With LDA, we obtain for CuO [P4<sub>2</sub>/mmc, no. 131] (+2.4% uniaxial strain along [001]) (remark: without LO-TO splitting) a highest Γ-point phonon frequency of 537 cm-1. As measured, unstrained CuO (monoclinic tenorite, C2/c) has a highest zone-centre phonon of 633.5 cm⁻¹ (powder, in situ Raman).
Calculations on HfZrSe<sub>4</sub> [P-4m2, no. 115] (at 2 GPa) with WC yield a mean atomic volume of 23 Å3/atom.
With PBEsol, we obtain for Al<sub>6</sub>P<sub>4</sub>SbAs [Pm, no. 6] a mean Al-site bond distance (CN = 4) of 2.436 angstrom.
With LDA, we obtain for PbZnSeTe [Fmmm] (at 4 GPa) an average DOS within approximately ±0.2 eV of the Fermi level of 0.440 states/eV per atom.
With AM05, we obtain for defect chalcopyrite ZnGa<sub>2</sub>S<sub>4</sub> [I-4, no. 82] (+2% biaxial strain in the (001) plane) a hole conductivity effective mass (directional harmonic mean) of 0.482 mₑ, an energy difference ΔE with respect to the unstrained lattice of 3.191 meV per atom and a half-trace of the in-plane stress tensor (compression negative) of 1.243 GPa.
Calculations on TiSiO<sub>4</sub> [P6<sub>3</sub>, no. 173] (at 12 GPa) with PBE yield a cell length a of 4.774 angstrom, a c of 9.085 angstrom, a ρ<sub>calc</sub> of 2.592 g/cm3, a mean NN distance of 1.636 angstrom and a mean Ti-site bond distance (CN = 4) of 1.787 angstrom.
Calculations on AgCuGa<sub>2</sub>Se<sub>4</sub> [I-4, no. 82] (-2% biaxial strain in the (001) plane) with PBEsol yield a cell length a of 5.625 angstrom, a c of 11.50 angstrom, a ρ<sub>calc</sub> of 5.721 g/cm3, a mean NN distance of 2.421 angstrom, a smallest first-neighbour distance of gallium of 2.434 angstrom and a longest center-to-vertex distance in the Ga coordination polyhedron of 2.441 angstrom.
Calculations on TaNbC2 [P-6] with PBE yield an average DOS within approximately ±0.4 eV of the Fermi level of 0.524 states/eV per atom.